DFT results

Compound	Space group	Theory	Theoretical min. direct gap [eV]	measured
orthorhombic CoBaS$_2$	#59	r2SCAN	0.41	-
YZnPO	R-3m	HSE06	2.10	-
tetragonal Fe$_4$Pb$_2$Ba$_3$O$_{11}$	#139	r2SCAN	0.23	-
LaMnSbO	P4/nmm	r²SCAN+rVV10	1.03	-
tetragonal AlPO$_4$	#82	HSE06	7.66	-
tetragonal FeCsF$_4$	#123	r²SCAN+U	3.62	-
tetragonal MnO	#136	r²SCAN+U	1.16	-
tetragonal MgBa$_2$O$_2$Cl$_2$	#139	HSE06	4.98	-
BaLaMgO2(BO3)	P4bm	HSE06	5.52	-
tetragonal SrRaB$_2$O$_5$	#125	HSE06	6.48	-
tetragonal SrRbAs	#129	HSE06	1.62	-
wurtzite LiCl	-	HSE06	7.36	LiCl (Fm-3m): optical gap 8.6 eV (lowest absorption peak)